- Y8C3OS4 in R-3m: r²SCAN volume 18.5 Å³/atom
- Cu2ZnSiTe3S in No. 8: r²SCAN volume 24.2 Å³/atom
- MgGa2GeN4 in No. 121: r²SCAN volume 11.5 Å³/atom
- monoclinic Li2CO3: r²SCAN volume 9.6 Å³/atom; vs experimental value: volume 9.88 Å³/atom (diffraction)
- Ti2SnSi3 in No. 20: r²SCAN volume 15.8 Å³/atom
- Ba3Al2Sb4 in No. 62: HSEsol volume 33.8 Å³/atom
- Sr2Zn3O5 in Immm: r²SCAN volume 12.9 Å³/atom
- Dy2InGe2 in No. 127: r²SCAN volume 22.5 Å³/atom; vs experimental value: volume 22.20 Å³/atom (120 K, diffraction)
- WPd2 in No. 71: GGA-PBEsol volume 14.6 Å³/atom
- LiSrSb in Pnma: r²SCAN volume 27.5 Å³/atom; vs experimental value: volume 27.29 Å³/atom (diffraction)
- La2Al7 in No. 164: r²SCAN volume 21.2 Å³/atom
- Mg4CdTe5 in I-4: r²SCAN+rVV10 volume 33.6 Å³/atom
- Li4Ni3Ti3Sb2O16 in No. 1: r²SCAN+U volume 10.4 Å³/atom
- K2SiAs2 in No. 72: r²SCAN volume 29.6 Å³/atom
- In2GeS in No. 122: r²SCAN volume 27.8 Å³/atom
- AlPSe2S2 in No. 16: r²SCAN+rVV10 volume 27.1 Å³/atom